Computed values

YIr3Si2 [P6/mmm] by DFT-LDA -> volume 16 Å³ per atom
SnZnO2 [P21/m], at 15 GPa by DFT-LDA -> volume 12 Å³ per atom
NiAs-type baria [P6$_3$/mmc], -1.6% biaxial strain in the (11-20) plane by WC -> volume 20 Å³ per atom
hexagonal Bi$_2$Si$_3$O$_9$ [P6$_3$/m], -1.2% uniaxial strain along [1-100] by PET-OMAD-S (machine-learned potential) -> volume 14 Å³ per atom
cubic MnRh$_2$S$_4$ [Fd-3m] by r2SCAN meta-GGA -> volume 18 Å³ per atom
tetragonal SrSnHf$_2$O$_6$ [P4/mmm] by SevenNet-0 (machine-learned potential) -> volume 14 Å³ per atom
Ca2HfBiO6 [R3] by MACE-MPA-0 (machine-learned potential) -> volume 14 Å³ per atom
cubic Sr$_2$RuAlO$_6$ [Fm-3m] by DFT (PBEsol) (remark: not the ground state) -> volume 11 Å³ per atom
TaCoAg [Cmcm], +0.8% uniaxial strain along [010] by r2SCAN meta-GGA -> volume 15 Å³ per atom
Ag3TeSe4 [Pm-3m], C2/m order with 50% unlike pairs by PET-OMAD-S (machine-learned potential) -> volume 21 Å³ per atom
PbZrO3 [Amm2] by DFT (PBEsol) -> volume 14 Å³ per atom; vs experiment: volume = 14.36 Å³/atom (diffraction)
CrB-type niobium monoboride [Cmcm] by PET-OMAD-S (machine-learned potential) -> volume 11 Å³ per atom; vs experiment: volume = 11.39 Å³/atom (diffraction)
Zr3Fe2Rh [P4/mmm] by DFT (PBEsol) -> volume 16 Å³ per atom
LaSeH [P-6m2] by BEEF-vdW -> volume 20 Å³ per atom
tetragonal Pd$_9$AgBi$_2$ [P4/mmm], at 4 GPa by HSE06 hybrid DFT -> volume 16 Å³ per atom
orthorhombic chromous iodide by rVV10 -> volume 34 Å³ per atom; vs experiment: volume = 33.43 Å³/atom (diffraction)